DFT results

Ti3Fe3Sn2 (P-6m2) | MACE-MPA-0 (machine-learned potential) | V/N: 16.2 Å³ per atom
rutile MgF2 (P42/mnm), -0.8% uniaxial strain along [110] | DFT (PBE) | V/N: 11.2 Å³ per atom; vs expt.: unstrained MgF2 (P42/mnm): volume = 10.87 Å³/atom (diffraction)
triclinic As<sub>2</sub>BaO<sub>8</sub>Pb<sub>2</sub> (P1), +2% biaxial strain in the (010) plane | DFT (PBEsol) | V/N: 15.5 Å³ per atom
HfZrSe4 (R-3m), +0.5% biaxial strain in the (0001) plane | DFT (PBEsol) | V/N: 21.2 Å³ per atom